Computed values

PBEsol gives Ni3Sn-type Mg0.75Cd0.25 (10-11) (3.7 Å slab) a WF of 3.60 eV.
MACE-MPA-0+D3(BJ) (machine-learned potential) gives ordered Hf0.5Zr0.5Ge0.5Si0.5O4 (I-4) a Debye temperature derived from elastic moduli of 575.1 K.
HSE06 gives Hg2TeSe (P-4m2) a calculated bandgap of 0.00 eV.
PBE gives NbNO (I41md) a cell length a of 3.933 Å, a unit cell dimension c of 10.38 Å, a density of 5.085 g/cm3, a mean nearest-neighbour distance of 1.939 Å and a shortest interatomic distance of 1.922 Å.
optB88-vdW predicts that IrRhAl2 (110) (P4/mmm) (6.3 Å slab) has a WF of 5.19 eV.
r²SCAN gives ordered Ta0.5Nb0.5 (010) (Cmmm) (13.9 Å slab) a WF of 4.70 eV.
LDA predicts that NiAuCu2In2 (11-20) (P3m1) (8.8 Å slab) (remark: doubtful: it includes the strain energy of another functional's geometry) has a specific surface energy of 1.31 J m⁻².
HSEsol predicts that an ultrathin sheet of SnBiSbTe4 (R3m) (2L) (remark: doubtful) has an electron affinity (EA) of 4.49 eV.
PBEsol predicts that a neutral W vacancy defect (VW) in a sheet of ordered Mo0.5W0.5S2 (36-site supercell) has a thickness between the outermost atoms of 3.138 Å, an avg. 1NN radial relaxation around the defect (+ outward, − inward) of 0.035 Å and a maximum displacement of a host atom from its unrelaxed position of 0.051 Å.
PBE gives hexagonal close-packed Ni (0001) (4.1 Å slab) (remark: doubtful) an electronic density of states near the Fermi level (within about 0.2 eV) of 1.922 states/eV per atom.
PBE predicts that zinc-blende SiGe (F-43m) (remark: doubtful) has an alloy formation energy referenced to the Fd-3m phases of germanium and silicon of 24.54 meV per atom.
HSE06@PBE gives a slab cut parallel to the (001) plane of LiF (film thickness ~10 Å) a calculated smallest direct gap of 8.836 eV.
r²SCAN predicts that a neutral Si vacancy defect (VSi) (4-fold site) in Co2NiSi6 (Immm) (36-site supercell) has an electronic density of states near the Fermi level (within about 0.4 eV) of 0.284 states/eV per atom.
Experiment gives Bi2Te3 (rhombohedral tetradymite, R-3m) a band gap of 0.14 eV (film, 10 layers, 300 K, ARPES). HSE03 gives an ultrathin sheet of Bi2Te3 (R-3m) (1-layer slab) a calculated bandgap of 1.38 eV.
HSE06@PBE predicts that Sn2GeSe6 (C2/m) has a calculated bandgap of 0.81 eV.
PBEsol predicts that a neutral Sn vacancy defect (VSn) in ordered Sn0.125Si0.875 (R3) (32-site supercell) has an avg. 1NN radial relaxation around the defect (+ outward, − inward) of -0.512 Å and a maximum displacement of a host atom from its unrelaxed position of 1.600 Å.